Simulation summary

ZnSnS3 (zinc tin sulfide) in No. 148 by MACE-MPA-0 (machine-learned potential) (remark: without LO-TO splitting) => highest phonon wavenumber at q = 0 (without LO–TO splitting) 321 1/cm
TiVO4 (titanium vanadium oxide) in No. 19 by r2SCAN => total magnetic moment per atom 0.17 μB per atom
Lu2C2N4O in No. 15 by HSE06 => shortest bond length from N to its first coordination sphere 1.219 Å, largest N–ligand distance in the first coordination shell 1.228 Å
Li6PO5I in No. 216 by GW (G₀W₀@HSE06) => calculated Eg^dir 8.393 eV
rhombohedral WS2, uniaxial strain ∥ [1-100]: +1.5% by SevenNet-l3i5+D3(BJ) (machine-learned potential) => mean atomic volume 17.4 A^3/atom [experimental value: unstrained WS2 (R3m): volume = 17.74 Å³/atom (diffraction)]
intermetallic Fe2CoNi3 in No. 10 by HSE06 => mean density of states in a window of roughly ±0.2 eV centred on EF 0.369 states/eV per atom, spin polarization near EF -48.01 %, largest local spin magnetic moment μ_spin 3.291 μB
La2FeAlO6 (lanthanum iron aluminum oxide) in No. 12, +3% (001) biaxial strain by r2SCAN => mean atomic volume 12.0 A^3/atom
intermetallic Cu2Au2In3Sn in No. 25 by PET-OMat-S (machine-learned potential) => mean atomic volume 20.3 A^3/atom
intermetallic Ni5CoCu4Bi2 in No. 8 by HISS => mean density of states in a window of roughly ±0.4 eV centred on EF 0.255 states/eV per atom, spin polarization near EF -4.21 %, largest local spin magnetic moment μ_spin 1.982 μB
intermetallic Hf5Ru3 in No. 123, using the Ti5Ru3 cell parameters by LDA => calculated bandgap energy 0.00 eV
C2H6Se6 in P21/c by HSE06+D3(BJ) => calculated bandgap energy 1.03 eV
SnS2, sheet, +2% biaxial strain in its plane by PBEsol+D3(BJ) => CBM depth below vacuum 5.30 eV
cubic CsPbCl3, +1% biaxial strain parallel to (001), zero out-of-plane strain by GLLB-SC => calculated bandgap energy 3.66 eV
CrB-type VB by r2SCAN => calculated bandgap energy 0.00 eV [experimental value: band gap = 0 eV (metallic, no gap)]
Sr2TeCl2 in No. 166 by vdW-DF-cx (remark: without LO-TO splitting) => highest phonon wavenumber at q = 0 (without LO–TO splitting) 198 1/cm
C6H14N2Te10 in No. 2 by HSE06+D3(BJ) (remark: doubtful) => hole conductivity effective mass (directional harmonic mean) 1.351 mₑ